Within DFT-PBEsol, geikielite (TiMgO₃) in R3̄, #148 (under 10 GPa) (remark: without LO-TO splitting) is found to have a top optical phonon of 740 cm⁻¹. Experiment gives TiMgO3 (R-3) at ambient pressure a highest zone-centre phonon of 714 cm⁻¹ (powder, 293 K, Raman spectroscopy).
Within DFT-PBEsol, Ta2O5 in Pbam is found to have a lattice constant a of 5.703 Å, a lattice constant b of 11.96 Å, a lattice constant c of 3.572 Å, a density of 6.024 g/cm³ and a mean distance to the nearest neighbour of 1.864 Å. Measurements on Ta2O5 (phase not stated) find a density of 7.93 g/cm³ (298 K).
Within PET-MAD-S 1.6 (machine-learned potential), ordered CdS₀.₈Te₀.₂ in R3m, #160 is found to have an elastic constant C44 of 13.50 GPa, a Poisson's ratio (Hill average) of 0.372, a longitudinal speed of sound in a polycrystal of 3.867 km/s, a transverse speed of sound in a polycrystal of 1.747 km/s and an elastic Debye temperature of 195.3 K.
Within LAK, Hf₃CaBa₂O₉ in Amm2, #38 is found to have a calculated band gap of 4.39 eV.
Within DFT-PBEsol, Ag₃NbLi₄O₈ in C2/m, #12 is found to have a mean distance from the Ag site to its first shell of neighbours of 2.152 Å.
Ni₂Zr₂GeSi₃ in Pm, #6 (cell parameters taken from Ti₂Ni₂GeSi₃) was studied in DFT-PBE, where its mean distance to the nearest neighbour equals 2.399 Å and its mean distance from the Zr site to its 12 nearest neighbours equals 2.834 Å.
Within DFT-r2SCAN, InMn₂V₂O₁₀ in C2/m, #12 is found to have a net moment of 0.47 μB per atom.
HgZn₂MgSe₄ in Pmm2, #25 (under biaxial strain of +1% in the (001) plane) was studied in MACE-MPA-0 (machine-learned potential), where its lowest optical phonon at the zone centre (negative if imaginary) equals 31.29 cm⁻¹.
TiSn3S4Se4 in C2/m (-2.4% uniaxial strain along [001]) was studied in PET-OMat-S (machine-learned potential), where its volume equals 24.9 Å³ per atom.
Within DFT-PBE, GeSi5 in P31m (on the lattice of SnSi5) is found to have a lowest optical phonon at the zone centre (negative if imaginary) of 99.37 cm⁻¹.
SnTi₂Ba₃O₉ in Cmmm, #65 (-1.2% [100] uniaxial strain) was studied in DFT-r2SCAN (remark: doubtful), where its mean electron mass equals 1.56 electron masses.
Within PW91, a two-dimensional structure of MoSe₂ (uniaxial strain ε_yy = +2.4%, y in-plane and ⊥ shortest lattice vector) is found to have a mean electron mass of 0.51 electron masses.
ZrHfCN in P4/mmm, #123 (under 1.5 GPa) was studied in DFT-PBE, where its density of states within about 0.2 eV of the Fermi level equals 0.233 states/eV per atom and its mean Fermi velocity equals 8.616 10⁵ m/s.
TiZr₂HfO₈ in Amm2, #38 was studied in DFT-PBEsol, where its volume equals 10.7 Å³ per atom.
W₂InNaO₈ in I4̄, #82 was studied in PET-MAD-S 1.6 (machine-learned potential) (remark: without LO-TO splitting), where its top optical phonon equals 921 cm⁻¹.
ordered Ga₀.₇₅Al₀.₂₅N in Cm, #8 (+1.5% [001] uniaxial strain) was studied in SevenNet-0 (machine-learned potential), where its volume equals 11.5 Å³ per atom.